Calculated properties

Formula & Symmetry & System & Method & Result & measured \\
\hline
Ga$_{4}$Sb$_{2}$SeSn & No. 121 & - & r2SCAN+rVV10 & density 5.44 g/cm³; energy above competing phases 47 meV/atom; cohesive energy 3.21 eV/atom & - \\
CuO$_{6}$Ra$_{2}$Te & No. 139 & - & HSE06 & calculated least direct gap 2.93 eV; density 8.56 g/cm³; energy above competing phases 35 meV/atom & - \\
AlB$_{2}$Co$_{5}$Sc$_{2}$ & No. 127 & - & r2SCAN+DMFT at 600 K with a fixed double counting, paramagnetic & paramagnet's gap by DMFT 0.0 eV; mass enhancement by DMFT 1.26; electronic heat capacity coefficient γ by DMFT, per formula unit 12.9 mJ/(mol K²); instantaneous local moment by DMFT 1.365 μB; lasting local moment by DMFT 0.12 μB & - \\
FeSc$_{2}$Tc$_{3}$ & No. 194 & - & r2SCAN & bulk modulus 173 GPa & - \\
C$_{2}$Nb$_{2}$Th & No. 15 & - & r2SCAN & bulk modulus 170 GPa & - \\
AlITe & No. 14 & - & r2SCAN & magnetic moment 0.00 μB per atom & - \\
SSe$_{4}$Zn$_{5}$ & No. 82 & - & r2SCAN & formation energy -0.87 eV per atom & - \\
Cs6Ni5F16 & Cmce & - & r2SCAN+U & largest atomic moment 1.73 μB; magnetisation 0.00 T; lead of parallel spins over the best other order -8 meV per magnetic atom & - \\
AgIn$_{5}$S$_{8}$ & No. 51 & no spin & r2SCAN & shear modulus 23.9 GPa; Young's modulus 64.5 GPa & - \\
Ca2Mg(CO3)3 & P31c & - & r2SCAN & volume 11.2 Å³ per atom & - \\
wolframite-type nickel(II) molybdate & - & - & r2SCAN+U & calculated band gap 2.46 eV & band gap 1.7 eV (polycrystal, 295 K, optical reflectance edge) \\
As$_{2}$Ba$_{2}$Zn & No. 72 & - & r2SCAN+rVV10 & magnetic moment 0.00 μB per atom & - \\
In$_{5}$Ni (101) surface & No. 51 & no spin & r2SCAN & surface energy 0.55 J/m² & - \\
Cd$_{4}$Ho (105) surface & No. 74 & - & r2SCAN & surface energy 0.80 J/m² & - \\
InAsO3 & R3m & - & r2SCAN & formation energy -1.52 eV per atom & - \\
C$_{3}$Mo$_{2}$V$_{2}$ & No. 12 & - & PBEsol+DMFT at 600 K with a fixed double counting & magnetic ions' share of the states at the poorer edge of the gap by DMFT, taken as 0 if there is no gap or a wide band sets it 0.00 % & - \\